First-principles data

PbAs2S4 (Pnma) by LDA → calculated Eg 0.70 eV
LuNbO4 (P-4m2) by PBE+rVV10L → calculated Eg 1.43 eV
rubidium hexabromoantimonate(IV) (Rb₂SbBr₆) (Fm-3m), under biaxial strain of -3% in the (001) plane, other dimensions fixed by RPBE → calculated Eg 0.00 eV
gallium(III) phosphate (GaPO₄) (I-4), +2.4% strain applied along the [110] axis by LDA → calculated Eg 4.76 eV [measured: unstrained GaPO4 (P3121): band gap 7.1 eV]
Al2 As5 B1 In2 (Cm), -2% (001) biaxial strain by GGA-PBE → calculated Eg 0.41 eV
Ge2 O8 Si1 Sn1 (Cmm2) by LDA → calculated Eg 2.06 eV
indium orthophosphate (InPO₄) (P3₁21) by HSE06@PBE → calculated Eg 4.99 eV [measured: InPO4 (Cmcm): band gap 3.8 eV]
Ge1 Si1 (P3m1) by GW (G0W0 from PBEsol) → calculated Eg 0.83 eV [measured: Si0.5Ge0.5 (alloy, amorphous): optical gap 1.45 eV (film, hydrogenated a-Si,Ge:H, about 50 at.% Ge, glow discharge, Tauc plot)]
PbSiGe2 (P-4m2) by revPBE → calculated Eg 0.00 eV
PbSnO3 (P4mm) by GLLB-SC → calculated Eg 2.66 eV [measured: PbSnO3 (Fd-3m): band gap 2.8 eV (powder, UV-vis diffuse reflectance)]
Cd2 Mg1 S2 Se1 (Imm2) by LDA (VWN) → calculated Eg 1.34 eV
Hf1 P1 Sb1 Ti1 (P6₃mc) by GGA-PBE → calculated Eg 0.00 eV
PdAu intermetallic (R-3m), -0.5% (0001) biaxial strain by SCAN → calculated Eg 0.00 eV
Hf1 S3 Se1 Sn1, freestanding sheet by HSE06 → calculated Eg 0.98 eV
Ge1 O8 Sn3 (Immm), +1% (100) biaxial strain by r²SCAN → calculated Eg 1.63 eV
B2 AlRu (Pm-3m), on the lattice of TiRu by GGA-PBEsol → calculated Eg 0.00 eV [measured: unstrained AlRu (Pm-3m): band gap 0 eV (metallic, no gap)]
SnGeSi (C2/m) by LAK → calculated Eg 0.46 eV
CuAu-ordered InGaSb₂, +5.4% [110]/[001] shear strain by GGA-PBEsol → calculated Eg 0.00 eV [measured: unstrained Ga0.5In0.5Sb (alloy, F-43m): band gap 0.34 eV]
Mo1 S4 Se2 W2 (P3m1) by r2SCAN+rVV10 → calculated Eg 0.78 eV
As1 Ga2 Sb1 (P3m1) by HSEsol (remark: doubtful: the step to a band edge, which was taken from another method's bands, may not hold here) → calculated Eg 0.00 eV [measured: GaAs0.5Sb0.5 (alloy, F-43m): band gap 0.81 eV]
NbRu₂Al intermetallic (P4/mmm), +2.4% strain applied along the [100] axis by r²SCAN → calculated Eg 0.00 eV
BaSrZn2O2S2 (Amm2), -2.25% biaxial strain in the (001) plane, other dimensions held by LDA → calculated Eg 2.09 eV
C1 Hf4 N3 (C2/m), C2/m-type order, 46% pairs of dissimilar atoms by GGA-PBEsol → calculated Eg 0.00 eV
Cd1 Ge1 N1 Sb1 (P3m1) by HSEsol → calculated Eg 0.00 eV